First-principles data

[GGA-PBE] costibite CoSbS (Pmn21), (100) surface, 7.2 Å film: calculated Eg = 0.00 eV [measured: bulk CoSbS (pararammelsbergite type, Pbca): band gap 0.5 eV (thermal gap, from data above 600 K, resistivity vs temperature)]
[PBE0@PBE] (010)-oriented Cd3HgZnTe5 surface (Cm), 4.5 Å thick layer: ionisation energy = 6.09 eV
[r²SCAN] YAgMg (P31m), neutral Mg antisite on the Ag site (Mg_Ag), 27-site supercell, all Δμ = 0 relative to the elemental phases: ΔEf = 0.19 eV
[PBE+D3] CdHgZnTe3 (P1): harmonic mean of the directional hole effective masses = 0.088 m_e
[GGA-PBE] CrTiZrN3 (Imm2), (010) surface, 6.6 Å film: E_surf = 1.11 J m-2
[GGA-PBE] (100)-oriented Cd5Se4Te surface (I-4m2), 6.7 Å thick layer: electron affinity (EA) = 4.17 eV
[GGA-PBE] (11-20)-oriented AlGaP2 surface (P3m1), 7.8 Å thick layer: mean distance to the closest neighbouring atom = 2.340 angstrom, distance between the top and bottom atomic planes of the slab = 6.197 angstrom, separation of the closest pair of atoms = 2.311 angstrom
[PBE+D3(BJ)] CaPb3I8 (P-3m1), two-dimensional structure, 1-layer: enthalpy of formation = -1.12 eV/atom
[GGA-PBEsol] zinc-blende InSb: V/N = 34.3 Å³ per atom [measured: volume 33.98 Å³/atom (diffraction)]
[PBE+D3(BJ)] WSSe (R3m): harmonic mean of the directional hole effective masses = 0.715 m_e
[GGA-PBEsol] (110)-oriented B2 ScCd surface (Pm-3m), 7.4 Å thick layer: calculated Eg = 0.00 eV
[AM05] BeSO4 (I-4): calculated max. energy gap near EF = 6.945 eV, calculated energy gap between occupied and unoccupied states = 6.945 eV
[PBEsol+D3(BJ)] (11-20)-oriented MgCdSTe surface (P3m1), 8.6 Å thick layer: ionisation energy = 5.92 eV
[optB88-vdW] (10-10)-oriented Ti2HfCN2 surface (P-3m1), 8.0 Å thick layer: workfunction = 3.80 eV
[DFT-LDA] ZrOS (P213), (001) surface, 8.5 Å film (remark: doubtful: it includes the strain energy of another functional's geometry): E_surf = 1.66 J m-2
[HSE06+D3(BJ)] (11-20)-oriented Cd2SSe surface (P3m1), 6.4 Å thick layer: calculated Eg = 2.77 eV